{"compound": "IrLaGe3", "space_group": "I4mm", "system": "neutral Ir(Ge) defect (4-fold site), 25-atom cell, from the pure elements", "method": "TPSS", "remark": "doubtful: it includes the strain energy of another functional's geometry", "energy of formation [eV]": 1.1}
{"compound": "α-MgCl2", "space_group": "R-3m", "method": "PBE+D3(BJ)", "electron effective mass m* [m0]": 0.38}
{"compound": "AlGaInAs3", "space_group": "P3m1", "method": "MACE-MPA-0+D3(BJ) (machine-learned potential)", "elastic modulus C44 [GPa]": 23.09}
{"compound": "hexagonal VB2", "observed": "volume 7.93 Å³/atom (295 K, diffraction)", "method": "PET-MAD-S 1.6 (machine-learned potential)", "mean atomic volume [Å^3/atom]": 8}
{"compound": "ZnZrHf", "space_group": "I4mm", "method": "MACE-MPA-0 (machine-learned potential)", "lowest zone-center optical phonon frequency (negative if imaginary) [cm-1]": 118.3}
{"compound": "trigonal Te", "system": "(0001) surface, 6.0 Å film", "method": "DFT (LDA)", "avg. NN distance rNN [Å]": 3.009, "slab thickness between the outermost nuclei [Å]": 3.438, "shortest interatomic contact [Å]": 3.009}
{"compound": "L12 FeNi3", "system": "(111) surface, 6.0 Å film", "method": "WC", "net spin moment [μB/atom]": 1.2}
{"compound": "BiAs7", "space_group": "R3m", "method": "PBEsol+D3(BJ)", "remark": "doubtful: it includes the strain energy of another functional's geometry", "ΔH_mix from the R-3m end members Bi and As [meV atom⁻¹]": 56.39}
{"compound": "NiPdSi2", "space_group": "Pmc21", "system": "(010) surface, 17.8 Å film", "method": "DFT-PBE", "E_surf [J/m2]": 1.7}
{"compound": "ordered In0.5Ga0.5N", "space_group": "Pmc21", "system": "(010) surface, 17.7 Å film", "method": "PET-OMat-S+D3(BJ) (machine-learned potential)", "E_surf [J/m2]": 1.7}
{"compound": "W2SSe3", "space_group": "P3m1", "system": "As substituting for S, 1 in 4", "method": "DFT-r2SCAN", "remark": "doubtful: it includes the strain energy of another functional's geometry", "ΔE_sub [eV]": 1.9}
{"compound": "BiSbSeTe2", "system": "neutral V(Te) defect (next to 3 Sb) in a sheet, 35-atom cell", "method": "DFT-HSE06", "remark": "doubtful", "E_vac − E_CBM [eV]": 4.2}